| Formula | Space group | Method | Result | measured |
|---|---|---|---|---|
| KIO4 | I41/a, No. 88 | revPBE | calculated band gap 2.5 eV | - |
| spinel Cr2FeO4 | - | optB88-vdW | bulk modulus 184 GPa | bulk modulus 197 GPa (chromite) |
| YB6 | Pm-3m | r²SCAN+D3 | bulk modulus 183 GPa | bulk modulus 165.9 GPa (cubic CaB6-type, 300 K, synchrotron X-ray diffraction in diamond anvil cell) |
| Sr2SnS3F2 | Pnma | revPBE | formation energy -2.1 eV per atom | - |